We ran rigid-ion Morse (force field) on Zr3TiO8 (space group P-43m, No. 215) (+2.4% biaxial strain in the (001) plane, other dimensions held) and found that its energy relative to the unstrained cell is 23.12 meV/atom and its mean in-plane stress, positive in tension is 13.02 GPa. When trigonal silver fulminate (AgNCO) (space group R-3, No. 148) is calculated with r2SCAN+D3(BJ), the volume is 16.0 Å³/atom. In experiments on it, the volume is 16.27 Å³/atom (diffraction). We ran GGA-PBEsol on Pd3Sb (space group Pm-3m, No. 221) and found that its bulk modulus is 177 GPa. We ran GGA-PBEsol on CaTiN2 (space group I41/amd) and found that its volume is 11.4 Å³/atom. When CaTiN2 (Pmmn) is measured, the volume is 13.41 Å³/atom (293 K, diffraction). We ran GGA-PBEsol on Sr3Ge2O7 (space group I4/mmm, No. 139) (+3% uniaxial strain along [110]) and found that its hole mass (harmonic mean over directions) is 1.383 m_e, its energy relative to the unstrained cell is 7.670 meV/atom and its uniaxial stress, positive in tension is 6.835 GPa. We ran PET-OMat-S (machine-learned potential) on TaRhCoZn (space group F-43m) (+3.6% biaxial strain in the (110) plane) and found that its volume is 14.6 Å³/atom. We ran r²SCAN on RuCo4NiAl2 (space group R-3m, No. 166) and found that its lattice constant a is 4.056 Å, its lattice constant c is 19.84 Å, its density is 7.920 g/cm³ and its mean distance to the nearest neighbour is 2.445 Å. We ran r²SCAN on Pb2FeH6 (space group Fm-3m, No. 225) and found that its median energy of the optical transitions is 5.015 eV.